First-principles data

With WC, we obtain for KRbCd₂F₆ (space group #225) a calculated bandgap energy of 3.03 eV. With r2SCAN, we obtain for CdZn2Se2Te (space group P3m1) a calculated bandgap energy of 1.04 eV. Calculations on rhombohedral LaGaO₃ with HSE06 yield a calculated bandgap energy of 5.47 eV. Experiment gives LaGaO3 (Pnma) a band gap of 4.4 eV. With HSE06, we obtain for the (001) surface of SrBiAs (space group Cmcm) (4.3 Å film) a calculated bandgap energy of 0.00 eV. With DD-RSH-CAM, we obtain for Er₂Zr₂O₇ (space group #12) a calculated bandgap energy of 7.04 eV. Calculations on a (010) film of Ni5Si (about 11 Å thick, with Co for the outermost Ni) with HSE06 yield a calculated bandgap energy of 0.00 eV. With HSE06, we obtain for the (001) surface of Mg5In2Sn2 (space group C2/m) (18.5 Å film) a calculated bandgap energy of 0.00 eV. Calculations on CaAgGe₂ (space group #62) with HISS yield a calculated bandgap energy of 0.00 eV.